Benchmark for monoclinic LaBO3

### Volume
| source | value | notes |
|---|---|---|
| DFT-HSE06 | 12.86 Å³/atom | calculated |
| DFT-PBEsol | 12.57 Å³/atom | calculated |
| PET-OMAD-S (machine-learned potential) | 13.23 Å³/atom | calculated |
| DFT-r2SCAN | 12.86 Å³/atom | calculated |
| CHGNet 0.3.0 (machine-learned potential) | 13.12 Å³/atom | calculated |
| PET-MAD-S 1.6 (machine-learned potential) | 12.8 Å³/atom | calculated |
| DFT-PBE | 13.13 Å³/atom | calculated |
| HSE06+D3 | 12.49 Å³/atom | calculated |
| PBE+D3 | 12.87 Å³/atom | calculated |
| r2SCANh | 12.8 Å³/atom | calculated |
| r2SCAN+rVV10 | 12.68 Å³/atom | calculated |
| MACE-MPA-0 (machine-learned potential) | 13.27 Å³/atom | calculated |
| experiment | 12.86 Å³/atom | diffraction |

### Density
| source | value | notes |
|---|---|---|
| DFT-HSE06 | 5.11 g/cm³ | calculated |
| r2SCAN+rVV10 | 5.18 g/cm³ | calculated |
| DFT-r2SCAN | 5.11 g/cm³ | calculated |
| r2SCANh | 5.13 g/cm³ | calculated |
| DFT-PBEsol | 5.223 g/cm³ | calculated |
| HSE06+D3 | 5.26 g/cm³ | calculated |
| DFT-PBE | 5.009 g/cm³ | calculated |
| experiment | 5.12 g/cm³ | high-temperature monoclinic, X-ray density |
| experiment | 5.06 g/cm³ | high-temperature monoclinic, directly measured density |